Calculated properties

Calculations on Sr3AsBr3 [Pm-3m] with DFT (LDA) yield a Poisson's ratio from the Hill-averaged bulk and shear moduli of 0.253, an isotropic aggregate VP of 3.953 km s⁻¹, an isotropic aggregate VS of 2.272 km s⁻¹ and an elastic Debye temperature θD of 235.7 K.

Calculations on NaCd3 [Fm-3m] with DFT (PBE) yield a Poisson's ratio from the Hill-averaged bulk and shear moduli of 0.372.

With EAM (force field), we obtain for Ag2Mg [Fd-3m] a Poisson's ratio from the Hill-averaged bulk and shear moduli of 0.344, an isotropic aggregate VP of 4.114 km s⁻¹, an isotropic aggregate VS of 2.007 km s⁻¹ and an elastic Debye temperature θD of 249.2 K.

In the lab, RbMnF3 (Pm-3m) shows a Poisson's ratio of 0.283 (cubic perovskite, 295 K, Hill average of single-crystal elastic constants, ultrasonic pulse), a longitudinal speed of sound of 5.115 km/s (perovskite, 300 K, Hill average of measured single-crystal constants, ultrasonic pulse), a transverse speed of sound of 2.811 km/s (perovskite (cubic), 295 K, Hill average from single-crystal constants, ultrasonic pulse) and a Debye temperature of 376.7 K (cubic perovskite, 300 K, from elastic constants, from Hill-average sound velocities, ultrasonic pulse). With DFT (PBE), we obtain for perovskite rubidium manganese fluoride (remark: not the ground state) a Poisson's ratio from the Hill-averaged bulk and shear moduli of 0.303, an isotropic aggregate VP of 4.871 km s⁻¹, an isotropic aggregate VS of 2.591 km s⁻¹ and an elastic Debye temperature θD of 342.8 K.

With DFT (PBEsol), we obtain for NiPd2Co [Pmm2] a Poisson's ratio from the Hill-averaged bulk and shear moduli of 0.330, an isotropic aggregate VP of 5.424 km s⁻¹, an isotropic aggregate VS of 2.733 km s⁻¹ and an elastic Debye temperature θD of 391.6 K.

Experiment gives Sc (P63/mmc) a longitudinal speed of sound of 5.57 km/s, a transverse speed of sound of 3.07 km/s (polycrystal, transducer transit time) and a Debye temperature of 345.3 K. Experiment gives Sc (α, P63/mmc) a Poisson's ratio of 0.279. Calculations on Sc [Fm-3m] with DFT (LDA) yield a Poisson's ratio from the Hill-averaged bulk and shear moduli of 0.300, an isotropic aggregate VP of 5.335 km s⁻¹, an isotropic aggregate VS of 2.851 km s⁻¹ and an elastic Debye temperature θD of 336.8 K.

With MACE-MPA-0 (machine-learned potential), we obtain for Hf2SrBaO6 [Fm-3m] a Poisson's ratio from the Hill-averaged bulk and shear moduli of 0.247, an isotropic aggregate VP of 6.158 km s⁻¹, an isotropic aggregate VS of 3.569 km s⁻¹ and an elastic Debye temperature θD of 483.2 K.

Experiment gives HfC (Fm-3m) a Poisson's ratio of 0.166 (ceramic) and a Debye temperature of 553 K (from elastic constants, per gram-atom basis, average or preferred value). With DFT (r2SCAN), we obtain for rock salt hafnium carbide [Fm-3m] a Poisson's ratio from the Hill-averaged bulk and shear moduli of 0.187, an isotropic aggregate VP of 6.316 km s⁻¹, an isotropic aggregate VS of 3.920 km s⁻¹ and an elastic Debye temperature θD of 554.5 K.

Calculations on Y3LaSe4 [Pm-3m] with DFT (PBE) yield a Poisson's ratio from the Hill-averaged bulk and shear moduli of 0.338.

With GFN1-xTB (tight binding), we obtain for Ge5C3 [P-43m] a Poisson's ratio from the Hill-averaged bulk and shear moduli of 0.260, a theoretical Vickers hardness (Hv, empirical model) of 10.41 GPa, an isotropic aggregate VP of 6.267 km s⁻¹, an isotropic aggregate VS of 3.570 km s⁻¹ and an elastic Debye temperature θD of 475.8 K.

When Sn (Fd-3m) is measured, the Debye temperature is 210 K (gray, calorimetric, low-temperature limit). When Sn (I41/amd) is measured, the longitudinal speed of sound is 3.32 km/s (298 K) and the transverse speed of sound is 1.67 km/s (polycrystal, 295 K). When Sn (tetragonal, I41/amd) is measured, the Poisson's ratio is 0.33 (298 K). With DFT (LDA), we obtain for gray tin (tin) a Poisson's ratio from the Hill-averaged bulk and shear moduli of 0.249, an isotropic aggregate VP of 3.712 km s⁻¹, an isotropic aggregate VS of 2.146 km s⁻¹ and an elastic Debye temperature θD of 221.2 K.

When Ba (Im-3m) is measured, the Poisson's ratio is 0.276 (bcc (A2)), the longitudinal speed of sound is 2080 m/s (bcc, 293 K), the transverse speed of sound is 1160 m/s (295 K) and the Debye temperature is 110 K (compiled low-temperature limit). With DFT (PBEsol), we obtain for barium [Im-3m] a Poisson's ratio from the Hill-averaged bulk and shear moduli of 0.222, an isotropic aggregate VP of 2.122 km s⁻¹, an isotropic aggregate VS of 1.269 km s⁻¹ and an elastic Debye temperature θD of 107.9 K.